Calculated properties

compound	space group	system	theory	remark	result	experimental value
N2SZr2	P6_3/mmc, #194	-1.5% uniaxial strain along [1-100]	PET-MAD-S 1.6 (machine-learned potential)	-	V/N 14.5 Å³ per atom	unstrained N2SZr2 (P63/mmc): volume 14.47 Å³/atom (diffraction)
1T-hafnium diselenide	-	at 4 GPa	optB86b-vdW	-	V/N 22.7 Å³ per atom	-
MoRe2Ti	Fm-3m, #225	on the lattice of TiMoMn2	PBE	-	mean nearest-neighbour distance 2.576 Å; average nearest-neighbor distance at the 8-coordinate Re site 2.576 Å	-
GeSi	P3m1, #156	+3.6% uniaxial strain along [11-20]	SCAN	-	V/N 21.8 Å³ per atom	-
SbNbTe4	P-6m2	-	LDA	doubtful: it includes the strain energy of another functional's geometry	formation energy per atom -0.17 eV atom⁻¹	-
BaTi2O5 (barium dititanate)	C2/m, #12	-	HSE03	-	calculated bandgap 2.99 eV	BaTi2O5 (C2): band gap 3.4 eV (single crystal, optical absorption edge)
Ta2Nb3N5	P-6m2	-2.4% biaxial strain in the (0001) plane	SevenNet-l3i5 (machine-learned potential)	-	strain energy 32.04 meV per atom; mean in-plane normal stress in the tension-positive convention -20.45 GPa	-
HfTi3O8	P2	+2.25% biaxial strain in the (001) plane, other dimensions held	PBE	doubtful	strain energy 13.47 meV per atom	-
Si4Ti2VZr	Pmmm, #47	-	r2SCAN	-	lattice constant a 3.608 Å; b 4.349 Å; c 7.589 Å; theoretical density 4.884 g cm⁻³; mean nearest-neighbour distance 2.581 Å; shortest center-to-vertex distance in the Si coordination polyhedron 2.535 Å	-
Hf2O6RbSc	Amm2, #38	at 5 GPa	r2SCAN	-	V/N 13.4 Å³ per atom	-
Ta5TiC6	C2/m	-3% biaxial strain in the (001) plane	r2SCAN	-	lattice constant a 15.84 Å; b 3.055 Å; c 5.527 Å; theoretical density 13.42 g cm⁻³; mean nearest-neighbour distance 2.182 Å; shortest center-to-vertex distance in the Ti coordination polyhedron 2.174 Å	-
Cu2O (cuprous oxide)	Pn-3m, #224	-	LDA+U	-	frequency of the lowest Γ-point optical mode (negative values denote imaginary frequencies) 46.65 cm^-1	-
CsMn2P2	I4/mmm, #139	-	r2SCAN	-	density of states within about 0.2 eV of the Fermi energy 0.501 states/eV per atom; spin polarization near the Fermi level -47.69 %; highest spin moment of any atom 2.173 Bohr magnetons	ordered moment 2.94 μB (for Mn, 3.5 K, neutron powder diffraction)
Ag4SrCS	P-6m2	-	SevenNet-l3i5 (machine-learned potential)	-	formation energy per atom 0.41 eV atom⁻¹	-
PbSe (lead selenide)	-	sheet, -1% biaxial strain in its plane	PBEsol	-	frequency of the lowest Γ-point optical mode (negative values denote imaginary frequencies) 37.62 cm^-1	-
AlN4Sc2Y	P2/m, #10	-	PBE	-	V/N 11.7 Å³ per atom	-
InAlPAs	Pmm2	-	GW (G0W0 from PBEsol)	-	calculated E_g^dir 1.735 eV	-
monoclinic sodium nickel oxide	-	-	PBE	not the ground state	theoretical density 4.608 g cm⁻³; mean nearest-neighbour distance 2.024 Å; lattice constant a 5.466 Å; b 2.865 Å; c 5.611 Å; conventional-cell β 111.2 °	density 4.72 g/cm³ (monoclinic low-temperature form), a = 5.321, b = 2.844, c = 5.582 Å (powder diffraction, on the paper's own axes)
LiBiO3 (lithium bismuthate)	R3c, #161	on the lattice of LiNbO3	LDA	-	frequency of the lowest Γ-point optical mode (negative values denote imaginary frequencies) 153.7 cm^-1	-
ZrTaN2	P-3m1	-	LDA (VWN)	-	density of states within about 0.2 eV of the Fermi energy 0.408 states/eV per atom; Fermi-surface average of v_F 4.926 10⁵ m/s	-
SrFeCO2	P4/mmm	-	PBEsol	-	formation energy per atom -0.86 eV atom⁻¹	-
Pb2SSe	Fd-3m, #227	-	PET-MAD-S 1.6 (machine-learned potential)	-	V/N 28.1 Å³ per atom	-
Hg2SSe	Pmn21	-	HSE06+D3(BJ)	doubtful: it includes the strain energy of another functional's geometry	energy relative to the ordered Pmc21 structure 1.423 meV per atom	-
Al3RhRu2	P-3m1, #164	-	PBE	-	density of states within about 0.2 eV of the Fermi energy 0.526 states/eV per atom; Drude plasma energy ħω_p averaged over directions 5.601 eV; basal-plane Drude plasma energy ħω_p 5.701 eV; Drude plasma frequency for light polarized along c 5.394 eV; direction-averaged ρλ 10.32 10⁻¹⁶ Ω m²; basal-plane resistivity scaling figure of merit (ρ_0λ) 10.47 10⁻¹⁶ Ω m²	-
CsTlF3	Fm-3m	-	LDA	-	V/N 20.3 Å³ per atom	-
Hg3MgS4	Pm, #6	-	PET-OMat-S (machine-learned potential)	-	frequency of the lowest Γ-point optical mode (negative values denote imaginary frequencies) 25.81 cm^-1	-
CHf2N3Nb2	Pm, #6	+1.5% biaxial strain in the (001) plane, other dimensions held	SCAN	-	calculated bandgap 0.00 eV	-
Ti2V2AlN3	P63mc	at 8 GPa	PBE	-	density of states within about 0.4 eV of the Fermi energy 0.557 states/eV per atom	-
Ag5FCl4	I4/mmm	+3% biaxial strain in the (100) plane	optB88-vdW	-	calculated E_g^dir 1.111 eV	-
CdHg4Mg3O8	Pm, #6	-	PBEsol	doubtful: the gap is so narrow that the bands may be inverted	m_e* 1.14 m0	-
C	Fd-3m	+3.6% biaxial strain in the (001) plane	PBE	-	V/N 6.2 Å³ per atom	unstrained C (Fd-3m): volume 5.67 Å³/atom (diffraction)
AlCoMnNb	F-43m, #216	-1% biaxial strain in the (001) plane	r2SCAN	-	strain energy 3.565 meV per atom; mean in-plane normal stress in the tension-positive convention -4.473 GPa	-